Simulation summary

[Tersoff (force field)] trigonal SiGe (No. 156): volume = 21.3 Å³/atom
[PBEsol] monoclinic Bi4AsO4I (No. 12), +1.5% [100] uniaxial strain: volume = 19.7 Å³/atom
[PBE+D3(BJ)] monoclinic Sn4S3Se2Te3 (No. 6): volume = 26.6 Å³/atom
[PET-OMAD-S (machine-learned potential)] tetragonal HfZrO4 (No. 115): volume = 11.0 Å³/atom
[MACE-MPA-0 (machine-learned potential)] TiW3 (Ama2): volume = 16.2 Å³/atom
[PBEsol] tetragonal GaBAs2 (No. 115): volume = 17.8 Å³/atom
[PBE+D3] high quartz (SiO2), -0.5% [0001] uniaxial strain: volume = 13.8 Å³/atom [observed: unstrained SiO2 (P6222): volume = 13.23 Å³/atom (diffraction)]
[PET-OMAD-S (machine-learned potential)] tetragonal GaAlP2 (No. 115), under biaxial strain of -1% in the (001) plane: volume = 20.1 Å³/atom